{"compound": "In2Te3", "space_group": "Imm2", "system": "+3% uniaxial strain along [001]", "method": "PET-OMAD-S (machine-learned potential)", "volume [Å³/atom]": 35.2, "experiment": "unstrained In2Te3 (F-43m): volume = 35.18 Å³/atom (diffraction)"}
{"compound": "hexagonal Ga₂TeSe", "space_group": "#186", "system": "-3% biaxial strain in the (0001) plane", "method": "PET-MAD-S 1.6+D3(BJ) (machine-learned potential)", "remark": "without LO-TO splitting", "highest zone-center phonon [cm-1]": 307}
{"compound": "rhombohedral AgCrTe₂", "space_group": "#160", "system": "+1% biaxial strain in the (0001) plane", "method": "GGA-PBE", "lowest optical phonon at the zone centre (negative if imaginary) [cm⁻¹]": 52.19}
{"compound": "monoclinic HfPtSe₂Te₂", "space_group": "#10", "system": "at 3 GPa", "method": "r²SCAN", "volume [Å³/atom]": 24.4}
{"compound": "orthorhombic GeNb₃C₃Sn", "space_group": "#25", "method": "GGA-PBEsol", "volume [Å³/atom]": 16.5}
{"compound": "trigonal In₂AlAsSb₂", "space_group": "#156", "system": "+3% biaxial strain in the (0001) plane", "method": "DFT-LDA", "energy relative to the unstrained cell [meV/atom]": 17.47, "mean in-plane stress, positive in tension [GPa]": 2.968}
{"compound": "cubic NiCu₂Al", "space_group": "#216", "method": "GGA-PBE", "bulk modulus [GPa]": 148}
{"compound": "orthorhombic NbWV₂Ge₈", "space_group": "#47", "method": "PET-OMAD-S (machine-learned potential)", "volume [Å³/atom]": 14.9}
{"compound": "orthorhombic ZrHf₃Si₂Ge₂", "space_group": "#25", "system": "at 12 GPa", "method": "GGA-PBEsol", "computed band gap [eV]": 0.00}
{"compound": "trigonal Cd₃Hg₃Be₅ZnS₁₂", "space_group": "#157", "method": "GGA-PBE", "electron effective mass [m_e]": 0.17}
{"compound": "tetragonal ThRu₂Sn₂", "space_group": "#139", "method": "r²SCAN", "formation energy [eV/atom]": -0.35}
{"compound": "Hf2WMoN4", "space_group": "C2/m", "system": "at 3 GPa", "method": "r²SCAN", "longest distance from Hf to its first shell of neighbours [Å]": 2.255, "change in volume [%]": -0.944}
{"compound": "rhombohedral Ti₂NbMoC₄", "space_group": "#160", "system": "+6.75% shear strain between [0001] and [1-100]", "method": "GGA-PBE", "density of states within about 0.2 eV of the Fermi level [states/eV per atom]": 0.388, "energy relative to the unstrained cell [meV/atom]": 30.04, "shear stress [GPa]": 13.34}
{"compound": "monoclinic TaNb₄N₅", "space_group": "#8", "method": "GGA-PBEsol", "density of states within about 0.2 eV of the Fermi level [states/eV per atom]": 0.109}
{"compound": "monoclinic Fe₉Rh₃B₄", "space_group": "#6", "method": "GGA-PBE", "lattice constant a [Å]": 4.467, "lattice constant b [Å]": 6.863, "lattice constant c [Å]": 5.454, "β of the conventional cell [°]": 90.10}
{"compound": "cubic ZnMn₂Se₄", "space_group": "#227", "system": "-1.5% biaxial strain in the (001) plane", "method": "GGA-PBEsol", "density of states within about 0.4 eV of the Fermi level [states/eV per atom]": 0.567, "spin polarisation near the Fermi level [%]": 13.69, "largest spin moment on one atom [μB]": 3.493, "energy relative to the unstrained cell [meV/atom]": 1.350, "mean in-plane stress, positive in tension [GPa]": -0.821}
{"compound": "NiSnNb2O8", "space_group": "C2/m", "method": "PET-OMat-S (machine-learned potential)", "lowest optical phonon at the zone centre (negative if imaginary) [cm⁻¹]": 125.3}
{"compound": "tetragonal La₂RuAlO₆", "space_group": "#123", "method": "GGA-PBEsol", "volume [Å³/atom]": 11.4}
{"compound": "rhombohedral Hg₂PBr", "space_group": "#160", "method": "PET-MAD-S 1.6 (machine-learned potential)", "formation energy [eV/atom]": -0.18}
{"compound": "Ca2InVO6", "space_group": "P4/mmm", "method": "r²SCAN", "density of states within about 0.2 eV of the Fermi level [states/eV per atom]": 0.072}
{"compound": "tetragonal Sr₂HfSnO₆", "space_group": "#87", "system": "-2% uniaxial strain along [110]", "method": "SevenNet-l3i5 (machine-learned potential)", "volume [Å³/atom]": 13.7}
{"compound": "hexagonal MoRu₉", "space_group": "#187", "method": "r²SCAN", "volume [Å³/atom]": 13.7}
{"compound": "sphalerite (zinc sulfide)", "method": "r²SCAN", "volume [Å³/atom]": 19.6, "experiment": "volume = 19.78 Å³/atom (diffraction)"}
{"compound": "trigonal GaAl₅N₄As₂", "space_group": "#156", "system": "+3% biaxial strain in the (0001) plane", "method": "GGA-PBE", "lattice constant a [Å]": 3.501, "lattice constant c [Å]": 16.89, "density [g/cm³]": 3.803, "mean distance to the nearest neighbour [Å]": 2.016, "shortest distance from As to its first shell of neighbours [Å]": 2.337, "longest distance from As to its first shell of neighbours [Å]": 2.495}
{"compound": "monoclinic ZrNbMoN₃", "space_group": "#11", "method": "RPBE", "density of states within about 0.4 eV of the Fermi level [states/eV per atom]": 0.210}
{"compound": "orthorhombic YAuTi₂O₆", "space_group": "#31", "method": "LDA+U", "computed smallest direct gap [eV]": 1.280}
{"compound": "tetragonal TaSbO₅", "space_group": "#107", "system": "at 6 GPa", "method": "HSE06@PBE", "computed band gap [eV]": 3.90}
{"compound": "AlSbO4", "space_group": "P3221", "method": "GGA-PBE", "computed band gap [eV]": 2.71}
{"compound": "cubic NiFe₂", "space_group": "#225", "method": "vdW-DF-C09", "lowest optical phonon at the zone centre (negative if imaginary) [cm⁻¹]": 153.8}
{"compound": "hexagonal WReS₂Se₂", "space_group": "#187", "system": "+0.8% biaxial strain in the (11-20) plane", "method": "rev-vdW-DF2", "density of states within about 0.2 eV of the Fermi level [states/eV per atom]": 0.374}
{"compound": "In₂TeSe", "system": "sheet, -1% biaxial strain in its plane", "method": "GGA-PBEsol", "computed smallest direct gap [eV]": 1.491}
{"compound": "zincblende aluminum antimonide", "system": "+2% biaxial strain in the (001) plane", "method": "SCAN", "remark": "without LO-TO splitting", "highest zone-center phonon [cm-1]": 313, "experiment": "unstrained AlSb (F-43m): highest zone-centre phonon = 319 cm⁻¹ (infrared reststrahlen reflectivity)"}